{"compound": "Al3Mo2", "space_group": "I4/mmm, #139", "system": "+2.4% biaxial strain in the (001) plane", "method": "HISS", "V/N [Å3/atom]": 15.6}
{"compound": "gamma-caesium lead iodide", "space_group": "Pnma, #62", "system": "-0.75% biaxial strain in the (001) plane", "method": "SevenNet-0 (machine-learned potential)", "V/N [Å3/atom]": 49.1, "lab value": "unstrained CsPbI3 (Pnma): volume = 47.46 Å³/atom (295 K, diffraction)"}
{"compound": "Al6Ba4O12Te", "space_group": "I-43m, #217", "method": "MACE-MPA-0 (machine-learned potential)", "V/N [Å3/atom]": 19.9}
{"compound": "Pd5IrSi3", "space_group": "I-4m2, #119", "method": "vdW-DF-cx", "V/N [Å3/atom]": 15.2}
{"compound": "NiHf6As2", "space_group": "P-62m, #189", "method": "HSE06 hybrid DFT", "V/N [Å3/atom]": 18.8}
{"compound": "CaPd4O8", "space_group": "R-3m", "system": "-1.5% biaxial strain in the (0001) plane", "method": "DFT-LDA", "V/N [Å3/atom]": 13.3}
{"compound": "discandium carbide", "space_group": "P-3m1, #164", "system": "at 4 GPa", "method": "r2SCAN meta-GGA", "V/N [Å3/atom]": 17.3}
{"compound": "Pd2W3", "space_group": "I4/mmm, #139", "system": "+3% biaxial strain in the (110) plane", "method": "PET-OMAD-S (machine-learned potential)", "V/N [Å3/atom]": 15.2}
{"compound": "Zr3CdS", "space_group": "Cmcm, #63", "method": "r2SCAN+D3(BJ)-ATM", "V/N [Å3/atom]": 20.8}
{"compound": "Zr8OsRu", "space_group": "P-1", "system": "-1.6% uniaxial strain along [001]", "method": "HSE06 hybrid DFT", "V/N [Å3/atom]": 20.6}
{"compound": "Cu3AsSeS3", "space_group": "Aem2, #39", "method": "MACE-MPA-0 (machine-learned potential)", "V/N [Å3/atom]": 19.4}
{"compound": "rhombohedral perovskite lanthanum aluminum oxide", "system": "+1% biaxial strain in the (10-10) plane", "method": "HSE06 hybrid DFT", "V/N [Å3/atom]": 10.9, "lab value": "unstrained LaAlO3 (R-3c): volume = 11.05 Å³/atom (diffraction)"}
{"compound": "Cs6OSe2", "space_group": "P-3m1", "system": "at 0.5 GPa", "method": "PET-OMAD-S (machine-learned potential)", "V/N [Å3/atom]": 35.4}
{"compound": "HgCu2GeS4", "space_group": "P1, #1", "method": "r2SCAN meta-GGA", "V/N [Å3/atom]": 20.3, "lab value": "HgCu2GeS4 (I-42m): volume = 19.84 Å³/atom (diffraction)"}
{"compound": "barium nickelate", "space_group": "P6_3mc, #186", "method": "PET-OMat-S (machine-learned potential)", "remark": "doubtful", "V/N [Å3/atom]": 13.6, "lab value": "volume = 13.20 Å³/atom (diffraction)"}
{"compound": "Pb5In2", "space_group": "R-3m, #166", "method": "r2SCAN meta-GGA", "V/N [Å3/atom]": 30.1}
{"compound": "Sn3SeTe2", "space_group": "P-3m1", "method": "DFT (PBEsol)", "V/N [Å3/atom]": 29.4}
{"compound": "Sn2Pd7InAu2", "space_group": "Cm, #8", "system": "at 5 GPa", "method": "PET-MAD-S 1.6 (machine-learned potential)", "V/N [Å3/atom]": 16.2}
{"compound": "Hf3ZrO8", "space_group": "Pm", "method": "HSE06 hybrid DFT", "V/N [Å3/atom]": 9.8}
{"compound": "AlTaHf", "space_group": "P6_3/mmc, #194", "method": "PET-OMAD-S (machine-learned potential)", "V/N [Å3/atom]": 18.0}
{"compound": "Zr2BiN", "space_group": "P63/mmc", "method": "DFT (PBEsol)", "V/N [Å3/atom]": 17.7}
{"compound": "AgSbTe2", "space_group": "R-3m", "method": "HSE06 hybrid DFT", "V/N [Å3/atom]": 28.2, "lab value": "AgSbTe2 (P4/mmm): volume = 27.91 Å³/atom (293 K, diffraction)"}
{"compound": "V3CP", "space_group": "Cmcm, #63", "method": "r2SCAN meta-GGA", "V/N [Å3/atom]": 11.2}
{"compound": "GaMo2C", "space_group": "C2/m, #12", "method": "MACE-MPA-0 (machine-learned potential)", "V/N [Å3/atom]": 13.4}
{"compound": "Tl3SbF6", "space_group": "R3, #146", "method": "r2SCAN meta-GGA", "V/N [Å3/atom]": 19.9}
{"compound": "Zn4AuPt3", "space_group": "P4/mmm, #123", "system": "+1.5% uniaxial strain along [100]", "method": "r2SCAN meta-GGA", "V/N [Å3/atom]": 14.6}
{"compound": "ZnMg2Te3", "space_group": "Immm, #71", "method": "DFT (PBEsol)", "V/N [Å3/atom]": 24.8}
{"compound": "VWNb2O8", "space_group": "Cmmm, #65", "method": "r2SCAN+rVV10", "remark": "not the ground state", "V/N [Å3/atom]": 11.2}
{"compound": "Mo2Ir3Co3", "space_group": "Pm", "system": "+0.5% uniaxial strain along [100]", "method": "PET-OMat-S (machine-learned potential)", "V/N [Å3/atom]": 13.3}
{"compound": "Pt3Mg", "space_group": "I4/mmm", "method": "DFT (PBEsol)", "V/N [Å3/atom]": 15.1, "lab value": "Pt3Mg (P4/mmm): volume = 14.00 Å³/atom (diffraction)"}
{"compound": "Pt3TaSe8", "space_group": "C2/m, #12", "system": "at 6 GPa", "method": "rVV10", "V/N [Å3/atom]": 20.6}
{"compound": "Au2RbPSe4", "space_group": "I222, #23", "system": "+2.25% biaxial strain in the (001) plane", "method": "HSE06 hybrid DFT", "V/N [Å3/atom]": 31.8}